According to PET-OMAD-S (machine-learned potential), In (space group P6/mmm) has a V/N of 25.7 Å^3/atom. In the lab, In (I4/mmm) shows a volume of 26.14 Å³/atom (diffraction).
According to GGA-PBEsol, TaO₂F (tantalum dioxide fluoride) (space group P4/mmm, No. 123) (-1.5% uniaxial deformation along [110]) has a computed minimum direct band gap of 2.336 eV. Experiment gives unstrained TaO2F (Pm-3m) an optical gap of 4.1 eV (powder, diffuse reflectance).
According to GGA-PBEsol, Zr₂GeSiO₈ (space group I4̄, No. 82) has a V/N of 10.1 Å^3/atom.
According to optB86b-vdW, HfTiWN₃ (space group P3m1, No. 156) has a density of states N(E) averaged over approximately E_F ± 0.2 eV of 0.492 states/eV per atom.
At the GGA-PBEsol level, MgTe (magnesium telluride) (space group Fm3̄m, No. 225) (starting from the P3221 structure) shows a V/N of 25.8 Å^3/atom. In experiments on MgTe (P63mc), the volume is 33.00 Å³/atom (diffraction).
At the GGA-PBE level, ordered Ge₀.₇₅Si₀.₂₅ (space group R3m, No. 160) (-3% equibiaxial strain in (101̄0), other strain components zero) shows a minimum optical phonon frequency ω_min at the Γ point (imaginary modes negative) of 58.44 cm⁻¹.
According to DFT-LDA, GaS (space group P-6m2) (+1.5% biaxial strain in the (0001) plane) has a computed minimum direct band gap of 1.150 eV. In experiments on unstrained GaS (P63/mmc), the smallest direct gap is 2.92 eV (modulated reflectance at room temperature).
At the GGA-PBE level, CaF2-type nickel disilicide (-4.5% uniaxial deformation along [001]) (remark: without LO-TO splitting) shows a maximum zone-center phonon frequency (no LO-TO splitting) of 373 cm⁻¹.
At the r²SCAN level, cubic perovskite PbSnO3 (space group Pm-3m) shows a density ρ of 9.171 g/cm³, a ⟨d_NN⟩ of 2.207 Å, a lattice parameter a of 4.076 Å and an average distance from the Sn site to its 6 nearest neighbors of 2.038 Å. As measured, PbSnO3 (phase not stated) has a density of 8.1 g/cm³.
At the SevenNet-l3i5 (machine-learned potential) level, Ag₂HgSiO₄ (space group Pc, No. 7) (+0.8% uniaxial deformation along [010]) shows a V/N of 15.1 Å^3/atom.
According to SevenNet-0 (machine-learned potential), Sc₂Al₂C₂Ge (space group R3m, No. 160) has a bulk modulus K of 105 GPa.
According to HSE, ScTaO₄ (scandium orthotantalate) (space group P2₁, No. 4) (+4.5% equibiaxial strain in (100), other strain components zero) has a computed energy band gap of 4.66 eV.
At the vdW-DF-cx level, InOBr (indium oxide bromide) (space group Pmmn, No. 59) (+1.5% uniaxial deformation along [010]) shows a V/N of 22.2 Å^3/atom.
According to SevenNet-l3i5 (machine-learned potential), NaCl-type thulium mononitride has a Hill shear modulus of 124.0 GPa, a Hill-averaged Young's modulus of 300.1 GPa, a single-crystal elastic constant C11 of 338.9 GPa, a single-crystal elastic constant C12 of 89.01 GPa, a single-crystal elastic constant C44 of 123.4 GPa and a Poisson's ratio (Voigt–Reuss–Hill average) of 0.210.
At the GGA-PBE level, Bi₄AsO₄Br (space group C2/m, No. 12) (under biaxial strain of -1% in the (001) plane) shows a V/N of 19.8 Å^3/atom.
At the PBE+D3(BJ) level, Sr2CuO2I2 (space group I4/mmm) (-1.6% uniaxial strain along [110]) shows an elastic strain energy of 2.076 meV atom⁻¹ and a σ_uniaxial (tensile > 0) of -1.787 GPa.
According to r²SCAN, CdFeMn₄O₈ (space group F4̄3m, No. 216) has a total magnetic moment per atom of 0.86 μB/atom.
At the GGA-PBE level, BaSrHf2O6 (space group I-42m) shows a V/N of 14.4 Å^3/atom.
According to GGA-PBEsol, ordered In₀.₇₅Al₀.₂₅P (space group Pm, No. 6) has a V/N of 24.0 Å^3/atom.
At the GGA-PBEsol level, Hf2ZrGeO8 (space group C2/m) shows an average distance from the Ge site to its 8 nearest neighbors of 2.133 Å.
At the PBE+D3(BJ) level, MgCdPI (space group P3m1) (+1% biaxial strain in the (0001) plane, other dimensions held) shows an elastic strain energy of 1.942 meV atom⁻¹ and a mean in-plane stress (negative in compression) of 0.993 GPa.
At the GFN1-xTB (tight binding) level, wurtzite indium monophosphide (space group P6₃mc, No. 186) shows a V/N of 26.7 Å^3/atom. Experiment gives InP (F-43m) a volume of 25.03 Å³/atom (diffraction).
According to GGA-PBE, a sheet of TlGaSSe (remark: doubtful) has an E_vac − E_CBM of 4.85 eV.
According to GGA-PBE, thortveitite-type cadmium diarsenate (+1.5% equibiaxial strain in (001), other strain components zero) (remark: doubtful: the differences between the cells may be largely numerical noise or rounding) has a m_h* (harmonic average over directions) of 1.855 m₀.